DFT results

Within r2SCAN, the CuAg2SbTe4 (102) surface [I-42m] is found to have a γ_surf of 0.22 J/m².
the MAX-phase Ti2GeC (10-10) surface was studied in the study of adsorption in HSE06 (starting from r2SCAN's structures), where its HSE06 adsorption energy of H equals 0.049 eV.
Within r2SCAN+rVV10, ThLaSb2Te2 [P4/nmm] is found to have a ΔH_f of -1.40 eV/atom.
the Mn6ZrGe6 (0001) surface [P6/mmm] was studied in RPBE, where its H adsorption energy (RPBE) equals -0.68 eV, its Cl adsorption energy (RPBE) equals -0.97 eV and its hydrogen adsorption energy minus chlorine adsorption energy calculated with the RPBE functional equals 0.29 eV.
ZnHgGe2Sb4 [I-4] was studied in r2SCAN+rVV10, where its magnetic moment per atom equals 0.00 μB/atom.
Within r2SCAN+rVV10, anti-K2NiF4-type Ca4Sb2O is found to have a ΔH_f of -1.88 eV/atom.
Within r2SCAN, Ni in dilute solid solution in VB3 [C2/m] is found to have a solution energy of Ni of 1.02 eV, a solution enthalpy ΔH_sol of Ni at the solid solubility limit of 1.54 eV and a misfit volume of Ni of -0.2 Å3.
the Pt2YGe (110) surface [Pnma] was studied in r2SCAN+rVV10, where its workfunction equals 4.27 eV.
Pd12Y4P [Im-3m] was studied in r2SCAN, where its crystal density equals 9.47 g/cm³, its ΔE vs. competing phases equals -20 meV atom⁻¹, its energy of cohesion equals 4.99 eV/atom and its electronic DOS g(E_F) equals 0.20 per eV per atom.
Within RPBE, the Co2B (211) surface [I4/mcm] (slab: large) is found to have a N adsorption energy (RPBE) of -0.17 eV, an O adsorption energy (RPBE) of -0.36 eV and a nitrogen adsorption energy minus oxygen adsorption energy calculated with the RPBE functional of 0.193 eV.
the Ga3Pd2Ba (10-10) surface [P6/mmm] was studied in r2SCAN, where its energy of carbon adsorption with the regularized-restored SCAN (r²SCAN) functional equals 3.51 eV, its r2SCAN-calculated adsorption energy E_ads for CH3 equals 0.62 eV and its ΔE(C*) − ΔE(CH3*) computed with r2SCAN equals 2.89 eV.
Within HSE06 with spin-orbit coupling where it matters, over all directions, GaScSr2O5 [Ima2] is found to have an electron band mass of 0.47 m_0.
In experiments on SrBi2O6 (P-31m), the volume is 15.77 Å³/atom (diffraction). Within r2SCAN, SrBi2O6 [P-31m] is found to have a volume per atom of 16.0 Å³/atom.
Measurements on SnHg2Se4 (I-4) find a volume of 27.55 Å³/atom (diffraction). Within r2SCAN+rVV10, SnHg2Se4 [I-4] is found to have a volume per atom of 28.1 Å³/atom.
MgKSb [P4/nmm] was studied in r2SCAN+rVV10, where its crystal density equals 3.27 g/cm³, its ΔE vs. competing phases equals -128 meV atom⁻¹ and its energy of cohesion equals 2.59 eV/atom.
Within RPBE, the InZr2N (10-10) surface [P6_3/mmc] is found to have a non-dissociative N2 adsorption energy with the RPBE functional of -0.37 eV.